crystal, symmetry, case, functional, remark, result, experiment
ZrTaF6, Fm-3m, -, GGA-PBE, -, electronic density of states near the Fermi level (within about 0.2 eV) 0.867 states/eV per atom; stiffness matrix element C11 249.5 GPa; stiffness matrix element C12 20.10 GPa; stiffness matrix element C44 -3.91 GPa, -
ScInAlN3, P3m1, -, GGA-PBEsol, -, ε(0) 33.8, -
BAlN2, C2, -, GGA-PBEsol, -, a-axis lattice constant 8.361 Å; b 4.867 Å; c 5.938 Å; ρ 3.065 g cm⁻³; average distance from each atom to its closest neighbor 1.557 Å; conventional-cell β 117.7 degrees, -
VCrN2, Pmm2, -, GGA-PBEsol, -, ρ 6.748 g cm⁻³; average distance from each atom to its closest neighbor 2.015 Å; a-axis lattice constant 2.592 Å; b 2.677 Å; c 4.645 Å; mean distance between the vanadium site and the 6 closest atoms 2.022 Å, -
zircon-type LaVO4, -, "biaxial ε∥ = +1%, (100) plane", r²SCAN, -, atomic volume 15.4 Å^3/atom, unstrained LaVO4 (P21/c): volume = 13.91 Å³/atom (diffraction)
NbMo2TaS8, Imm2, -, MACE-MPA-0 (machine-learned potential), doubtful: it includes the strain energy of another functional's geometry, ΔHf -0.92 eV per atom, -
TaRe2, I4/mmm, -, PET-OMat-S (machine-learned potential), without LO-TO splitting, highest optical phonon frequency at Γ 194 1/cm, -
monoclinic ZrO2, -, -, r²SCAN, -, atomic volume 11.8 Å^3/atom, volume = 11.72 Å³/atom (diffraction)
NiCu2Al3, P4/mmm, -, PET-OMat-S (machine-learned potential), -, VRH shear modulus G 41.37 GPa; polycrystalline Young's modulus (Hill) 112.4 GPa; stiffness matrix element C11 148.3 GPa; stiffness matrix element C12 125.2 GPa; stiffness matrix element C13 123.0 GPa; stiffness matrix element C33 151.9 GPa, -
Ta2Nb5C7, C2/m, C2/m order with 33% unlike pairs, GGA-PBEsol, -, atomic volume 11.0 Å^3/atom, -
CsPd2F5, Imma, "biaxial ε∥ = +1.5%, (001) plane", GGA-PBE, -, a-axis lattice constant 6.472 Å; b 8.219 Å; c 11.21 Å; ρ 4.909 g cm⁻³; average distance from each atom to its closest neighbor 2.210 Å; minimum first-shell distance around Cs 3.160 Å, "CsPd2F5 (Imma): a = 6.473, b = 7.853, c = 10.718 Å (diffraction, on the paper's own axes)"
BiTaC2, P3m1, -, r2SCAN+rVV10, -, electronic density of states near the Fermi level (within about 0.4 eV) 0.308 states/eV per atom, -
La5YO9, P3m1, "+1.5% biaxial strain in the (11-20) plane, other dimensions held", PBE0@PBE, doubtful, calculated minimum direct band gap 6.572 eV, -
YScGa4N6, Cm, -, r²SCAN, -, minimum first-shell distance around Sc 2.120 Å; distance from scandium to the furthest atom in its first coordination sphere 2.137 Å, -
CSi3, P3m1, -1.2% uniaxial strain along [0001], Tersoff (force field), -, E(ε) − E(0) 1.917 meV/atom; tension-positive uniaxial stress -3.520 GPa, -
Pt7Cu, Fm-3m, -, GGA-PBE, -, calculated VBM–CBM gap 0.00 eV, -
Ta2O5, Pmm2, -, PW91, -, electron effective mass m* 0.57 m0, -
monoclinic HfO2, P21/c, -0.75% biaxial strain in the (001) plane, PET-MAD-S 1.6+D3(BJ) (machine-learned potential), -, atomic volume 11.4 Å^3/atom, unstrained HfO2 (P21/c): volume = 11.53 Å³/atom (diffraction)
Li4TiS3O, Cmc2_1, -, SevenNet-l3i5 (machine-learned potential), -, atomic volume 16.9 Å^3/atom, -
HoSmCr8Si2, P6/mmm, -, GGA-PBE, -, ΔHf 0.04 eV per atom, -
CuAl7, R-3m, -, GGA-PBE, -, a-axis lattice constant 2.855 Å; c 53.81 Å; ρ 3.311 g cm⁻³; average distance from each atom to its closest neighbor 2.750 Å, -
Fe3Co2Ni7, P-4m2, -, GGA-PBEsol, -, a-axis lattice constant 3.501 Å; c 10.36 Å; ρ 9.109 g cm⁻³; average distance from each atom to its closest neighbor 2.450 Å; minimum first-shell distance around Co 2.445 Å; distance from cobalt to the furthest atom in its first coordination sphere 2.476 Å, -
MoVS2Se2, P-6m2, "biaxial ε∥ = +1.2%, (0001) plane", PBE+D3(BJ), -, a-axis lattice constant 3.245 Å; c 12.20 Å; ρ 5.506 g cm⁻³; average distance from each atom to its closest neighbor 2.446 Å; minimum first-shell distance around V 2.470 Å; distance from vanadium to the furthest atom in its first coordination sphere 2.470 Å, -
CdSe, -, 2D slab, rSCAN, doubtful, ionization potential 5.80 eV, -